1. hexagonal platinum lead germanide (Pt$_{2}$PbGe$_{2}$) [P6$_{3}$/mmc]: GGA-PBEsol volume 19.5 Å³/atom
2. ZrTaMo6 [Amm2]: HSE06 volume 16.3 Å³/atom
3. monoclinic iron silicide (FeSi$_{2}$) [C2/m]: r2SCAN+rVV10 volume 12.0 Å³/atom; vs experiment: FeSi2 (P4/mmm): volume = 12.47 Å³/atom (diffraction)
4. tetragonal Ta$_{2}$MnIn intermetallic [P4/mmm]: PET-OMat-S (machine-learned potential) volume 17.3 Å³/atom
5. orthorhombic Ta$_{11}$Mo intermetallic [Cmmm]: r²SCAN volume 17.9 Å³/atom
6. hexagonal ScTiCu intermetallic [P$\bar{6}$2m]: GGA-PBEsol volume 17.2 Å³/atom
7. tetragonal CsNaO$_{4}$PTl [I$\bar{4}$]: r²SCAN volume 17.6 Å³/atom
8. K2InBiBr6 [R3]: GGA-PBEsol volume 37.6 Å³/atom